Computed values

At the Tersoff (force field) level, diamond cubic Si (Fd-3m) shows a V/N of 20.0 A^3/atom. In the lab, Si (Fd-3m) shows a volume of 20.02 Å³/atom (300 K, diffraction).
At the PBEsol level, Pd$_2$BaSb$_2$ (I4/mmm, #139) (+2.4% uniaxial strain along [100]) shows a V/N of 24.4 A^3/atom.
According to TM, Pt$_2$TiLi (P4/mmm, #123) has a V/N of 14.1 A^3/atom.
According to PBEsol, Al$_3$NiLuLa$_2$Ge$_2$ (Amm2, #38) has a V/N of 20.3 A^3/atom.